| compound | symmetry | case | method | remark | result | experiment |
|---|---|---|---|---|---|---|
| ScSe2 | P4/nmm | - | HSE | doubtful: it includes the strain energy of another functional's geometry | formation energy per atom -1.42 eV per atom | - |
| TaSeS | R3m | 1 + 1 superlattice | LDA | - | DOS near EF (about ±0.4 eV) 0.471 states/eV per atom | - |
| ZnCoPd6 | P-3m1 | 2 + 2 superlattice | SevenNet-l3i5 (machine-learned potential) | - | VRH shear modulus G 38.00 GPa; aggregate Young's modulus Y (VRH) 106.2 GPa; VRH Poisson's ratio 0.398; isotropic aggregate VP 4.571 km/s; polycrystalline transverse sound velocity 1.883 km/s; Debye temperature from elastic constants 258.5 K | - |
| PdPtZn₂O₄ | R3̄m, No. 166 | (1,1) superlattice | GGA-PBEsol | - | calculated bandgap 0.00 eV | - |
| MgZnC₃ | P2/m, No. 10 | (1,1) superlattice | LDA | doubtful: it includes the strain energy of another functional's geometry | formation energy per atom 0.44 eV per atom | - |
| Ti2Co4CuRh | P4/mmm | 1 + 1 superlattice | LDA | - | DOS near EF (about ±0.4 eV) 1.140 states/eV per atom; maximum local spin moment 0.000 Bohr magnetons | - |
| TbYCuInC | Pmmm, No. 47 | (1,1) superlattice | GGA-PBEsol | - | ρ_calc 7.641 g/cm^3; mean NN distance 2.393 Å; lattice parameter along the a axis 3.867 Å; b-axis lattice constant 4.941 Å; cell length c 4.984 Å; mean nearest-neighbour (NN) distance of yttrium for a coordination number of 2 2.492 Å | - |
| CsRbBr₂Cl₄ | P3̄m1, No. 164 | (3,3) superlattice | r²SCAN | - | directional harmonic mean hole mass ⟨1/mh*⟩⁻¹ 3.159 mₑ | - |
| Mo₂C | P3̄m1, No. 164 | - | HSEsol | - | DOS near EF (about ±0.4 eV) 0.396 states/eV per atom; VRH shear modulus G 179.1 GPa; aggregate Young's modulus Y (VRH) 452.6 GPa; elastic stiffness c11 571.1 GPa; elastic stiffness c12 154.8 GPa; elastic stiffness c13 215.6 GPa | Mo2C (Pbcn): shear modulus 139 GPa (ultrasonic pulse-echo); Mo2C (β, hcp, P63/mmc): Young's modulus 533 GPa |
| HfZrO₄ | P2₁, No. 4 | (2,2) superlattice | HLE17 | - | effective mass of electrons 2.32 mₑ | - |
| GaSe | - | two-dimensional crystal | LDA | - | calculated smallest direct gap 2.115 eV | - |
| SrEuCa₂Mg₂P₂As₂ | Cm, No. 8 | (1,1) superlattice | MACE-MPA-0 (machine-learned potential) | - | B0 47 GPa | - |